Q: What does PBE give for Pb2CrO5 (C2/m)?
A: The ρ_calc is 6.58 g/cm^3, the energy relative to competing phases is -37 meV/atom and the cohesive energy is 4.78 eV per atom.
In experiments on Pb2CrO5 (C2/m), the density is 7.01 g/cm³ (phoenicochroite).

Q: What does r2SCAN give for K2PdSb2 (Cmcm, No. 63)?
A: The ρ_calc is 4.53 g/cm^3, the energy relative to competing phases is 133 meV/atom, the cohesive energy is 2.64 eV per atom and the electronic density of states at the Fermi level N(EF) is 0.43 per eV per atom.

Task: estimate the r2SCAN+rVV10 result for Cu3SbI6 (P31m).
Answer: net magnetization 0.00 μ_B/atom

Task: estimate the r2SCAN result for Cs3FeAuO4 (C2/c, No. 15).
Answer: formation energy -1.28 eV per atom

Task: estimate the r2SCAN+U+rVV10 result for potassium hexachloromolybdate(IV) (I4/m, No. 87).
Answer: largest local moment 1.44 Bohr magnetons, magnetisation μ0M 0.00 T and energy of the lowest non-ferromagnetic order relative to the ferromagnetic state -3 meV per magnetic atom

Task: estimate the r2SCAN+U result for LiTi2O4 (Imma).
Answer: calculated smallest direct band-gap energy Eg,dir 0.17 eV

Task: estimate the r2SCAN result for Na3Tl5S8 (P422).
Answer: calculated Eg 1.61 eV

Task: estimate the HSE06 result for InTaSe2 (P-6m2, No. 187).
Answer: calculated Eg 0.00 eV

Task: estimate the PBE result for TbSF (P6_3/mmc, No. 194) (remark: 4f moments left out).
Answer: net magnetization 0.00 μ_B/atom

Task: estimate the r2SCAN result for niobium nitride (P-6m2, No. 187).
Answer: formation energy -1.27 eV per atom
In the lab, NbN (hexagonal) shows a formation enthalpy of -56.8 kcal/mol.

Q: What does PBEsol give for K4(CO3)(O2) (P2_1/m, No. 11)?
A: The V/N is 18.7 Å³ per atom.

Task: estimate the r2SCAN+U result for CsCrMo2O8 (P-3m1).
Answer: V/N 18.7 Å³ per atom

Q: What does r2SCAN give for TlSb4F13 (I-4, No. 82)?
A: The net magnetization is 0.00 μ_B/atom.

Q: What does r2SCAN give for Pd2MnSn (Fm-3m, No. 225)?
A: The largest local moment is 4.21 Bohr magnetons, the magnetisation μ0M is 0.78 T, the absolute DOS spin polarization at EF is 10 % and the energy of the lowest non-ferromagnetic order relative to the ferromagnetic state is 31 meV per magnetic atom.
As measured, it has an ordered moment of 4.2 μB (for Mn) and a saturation moment per atom of 1.058 μB (saturation magnetisation).

Q: What does r2SCAN give for B2 YbMg?
A: The K0 is 30 GPa.

Task: estimate the HSE06 result for TlRhF6 (R-3, No. 148).
Answer: calculated Eg 2.92 eV

Task: estimate the PBE result for Cs3SnTe (P63/mmc).
Answer: formation energy -0.30 eV per atom

Task: estimate the r2SCAN result for NaZnN (P-6m2, No. 187).
Answer: net magnetization 0.00 μ_B/atom

Q: What does LDA give for La2GaGe2 (Cmcm, No. 63)?
A: The V/N is 23.5 Å³ per atom.

Task: estimate the r2SCAN+U result for MgMnF4 (I4_1md, No. 109).
Answer: net magnetization 0.00 μ_B/atom

Task: estimate the r2SCAN+rVV10 result for Sn2SeS (Pmc21).
Answer: V/N 25.9 Å³ per atom

Task: estimate the PBE result for YNi3Al2 (P6/mmm, No. 191).
Answer: ρ_calc 5.85 g/cm^3, energy relative to competing phases -10 meV/atom, cohesive energy 4.84 eV per atom and electronic density of states at the Fermi level N(EF) 0.55 per eV per atom

Q: What does r2SCAN give for LiTaS3 (Pnma, No. 62) (without spin polarization)?
A: The V/N is 20.5 Å³ per atom.

Task: estimate the r2SCAN result for W2Pt4Sb (P4/mmm, No. 123).
Answer: calculated Eg 0.00 eV